DFT results

According to DFT-PBE, W2MoO9 in Cmmm (remark: doubtful: the gap is so narrow that the bands may be inverted) has a hole mass (harmonic mean over directions) of 1.895 m_e.

At the DFT-PBEsol level, AuCuSb in Pmm2 (-1% isotropic strain within the (001) plane) shows a density of states within about 0.2 eV of the Fermi level of 0.376 states/eV per atom, an energy relative to the unstrained cell of 0.715 meV/atom and a mean in-plane stress, positive in tension of -0.525 GPa.

According to Tersoff (force field), ordered Si0.5Ge0.5 in Ama2 (-1.6% [100] uniaxial strain) has a volume of 21.1 Å³/atom.

According to SCAN, ZrTa2C3 in C2/m (remark: doubtful: it includes the strain energy of another functional's geometry) has an energy of formation of -0.80 eV/atom.

At the DFT (LDA) level, Fe3CoB2 in Fmm2 shows a net moment of 0.86 μB/atom.

According to GW (G0W0@PBE), Ca3NP in Pm-3m has a calculated band gap of 1.81 eV.

According to SevenNet-0 (machine-learned potential), CaFeCO2 in P4/mmm (remark: without LO-TO splitting) has a top optical phonon of 990 cm-1.

At the HSEsol level, cubic double perovskite Ba2BiTaO6 shows a calculated band gap of 3.63 eV. Experimentally, Ba2BiTaO6 (R-3) has a band gap of 3.2 eV (film, 40 nm, optical absorption).

According to DFT (LDA), a freestanding sheet of GeBi2Te4 (isotropic in-plane strain of +1.6%) has a lowest optical phonon at the zone centre (negative if imaginary) of 31.40 cm⁻¹.

According to DFT (r2SCAN), Ni3Ir in Pmm2 (in the unit cell of Ru3Ir) has a net moment of 0.86 μB/atom.

According to DFT (r2SCAN), B2 W0.5Mo0.5 has a bulk modulus of 296 GPa.

At the DFT (LDA) level, Cu3Sn in P63/mmc (+3% [1-100] uniaxial strain) shows a density of states within about 0.2 eV of the Fermi level of 0.265 states/eV per atom and a uniaxial stress, positive in tension of 2.451 GPa.

At the DFT-PBEsol level, a sheet of VWSe4 (+2% biaxial strain in its plane) shows a density of states within about 0.2 eV of the Fermi level of 0.628 states/eV per atom, a largest spin moment on one atom of 0.000 μB, an energy relative to the unstrained cell of 8.353 meV/atom and a mean in-plane stress, positive in tension of 2.247 N/m.

At the PET-OMat-S (machine-learned potential) level, TaSi4C5 in Cm shows an energy of formation of -0.11 eV/atom.

At the hybrid DFT (HSE06) level, RuTiO4 in Cmmm shows a calculated band gap of 0.00 eV.

According to DFT (r2SCAN), BiNbO4 in P-1 (remark: without LO-TO splitting) has a top optical phonon of 886 cm-1. As measured, it has a highest zone-centre phonon of 900 cm⁻¹ (powder, Raman scattering at room temperature).

According to DFT-PBEsol, Ag2CuIn in P3m1 (-0.75% isotropic strain within the (0001) plane) has an energy relative to the unstrained cell of 0.796 meV/atom and a mean in-plane stress, positive in tension of -0.960 GPa.

According to DFT-PBEsol, magnetite (iron(II,III) oxide) (-1.6% isotropic strain within the (001) plane) (remark: doubtful) has a density of states within about 0.4 eV of the Fermi level of 0.453 states/eV per atom.

According to PBE+D3(BJ), AlBNP in P-6m2 (P = 2 GPa) has a calculated smallest direct gap of 0.705 eV.

At the DFT (LDA) level, Hf6BiSb in P-6m2 (in the unit cell of Sc6BiSb) (remark: doubtful: the average over energy may be far from the value at the Fermi level itself, and can even change the other way) shows a density of states within about 0.2 eV of the Fermi level of 1.241 states/eV per atom.

According to DFT-PBE, PdNi3 in Cmmm (-1% [001] uniaxial strain) has a net moment of 0.59 μB/atom. Experimentally, unstrained Ni0.75Pd0.25 (alloy, Fm-3m) has a saturation moment per atom of 0.59 μB.

According to DFT-PBEsol, ordered GeS0.25Te0.75 in Pm has an energy of formation of -0.12 eV/atom.

At the rigid-ion Morse (force field) level, ordered Mg0.4Zn0.6O in Imm2 (-2% [100] uniaxial strain) shows an energy relative to the unstrained cell of 1.471 meV/atom and a uniaxial stress, positive in tension of -2.044 GPa.

At the DFT-PBE level, InGaAsSb in Pmm2 (+1.2% [100] uniaxial strain) shows a lattice constant a of 4.413 Å, a lattice constant b of 4.395 Å, a lattice constant c of 6.193 Å, a density of 5.271 g/cm³, a mean distance to the nearest neighbour of 2.634 Å and a shortest distance from Sb to its first shell of neighbours of 2.680 Å.

According to DFT (r2SCAN), Cs2MnTe2 in Ibam (-4.5% [010] uniaxial strain) has a largest spin moment on one atom of 4.388 μB, an energy relative to the unstrained cell of 8.155 meV/atom and a uniaxial stress, positive in tension of -1.331 GPa.

At the DFT (r2SCAN) level, WGeSi in Amm2 (+1% [010] uniaxial strain) shows a volume of 14.3 Å³/atom.

According to DFT (r2SCAN), YAl3B2N6 in P3m1 has a density of states within about 0.4 eV of the Fermi level of 0.380 states/eV per atom.

At the r2SCAN0 level, ScLuBiAlO6 in R3 shows a calculated band gap of 4.71 eV.

According to PBE0, ordered In0.5Sc0.5N in P3m1 (in the unit cell of InAlN2) has a calculated band gap of 3.68 eV.

At the DFT-PBE level, ZrTi3O8 in Cmmm shows a hole mass (harmonic mean over directions) of 2.488 m_e.

According to HSE06@PBE, tetragonal TlInTe2 in I4/mcm (+4.5% shear strain between [100] and [001]) has a calculated band gap of 1.03 eV. In experiments on unstrained TlInTe2 (I4/mcm), the band gap is 0.86 eV (indirect).

According to LAK, InAlCO in P3m1 (+2.4% biaxial strain parallel to (0001), zero out-of-plane strain) has a calculated band gap of 0.00 eV.